DFT results

Formula	Symmetry	System	experimental value	Method	Remark	Result
scandium hafnium nitride ScHfN	P-6m2	-	-	r2SCAN	-	ΔHf -1.35 eV per atom
lead bismuth niobium oxide PbBi2Nb2O9	I4/mmm	(103) face	-	r2SCAN	perhaps lowered by a distortion	E_surf 0.76 J/m^2
CaBi2Ta2O9	Cmc21	-	volume = 13.21 Å³/atom (diffraction)	r2SCAN	-	average volume per atom 13.4 Å³/atom
GeTeSe	P2_1/c	-	-	r2SCAN+D4	-	lattice thermal conductivity along the a axis at 300 K from the Boltzmann transport equation with r2SCAN 0.41 W/(m·K); phonon thermal conductivity along b at 300 K from r²SCAN Boltzmann transport calculations 0.75 W/(m·K); phonon thermal conductivity along the c axis at 300 K from r2SCAN Boltzmann transport calculations 1.07 W/(m·K); four-phonon scattering rate of heat-carrying phonons normalized to their total rate at 300 K (Boltzmann equation, r2SCAN functional) 18.0 %; phonon MFP at 50% of cumulative κL at 300 K from the Boltzmann transport equation with r2SCAN 8.6 nm; average lattice thermal conductivity κL at 300 K without isotope scattering (Boltzmann transport equation, r2SCAN) 0.75 W/(m·K)
YMn2Pd9	P4/mmm	(101) surface	-	r2SCAN	-	E_surf 1.73 J/m^2
CuBS2	I-42d	(110) surface	-	r2SCAN+rVV10	-	IP 5.57 eV
Sr-åkermanite (Sr2MgSi2O7)	P-42_1m	(101) face	-	r2SCAN	-	E_surf 1.07 J/m^2
alpha-As2Te3	C2/m	-	band gap = 1.0 eV (monoclinic, 0 K)	G0W0@r2SCAN	-	calculated G0W0 band gap used for the scissor correction of the spectrum 0.75 eV; calculated fundamental band gap from G₀W₀ 0.75 eV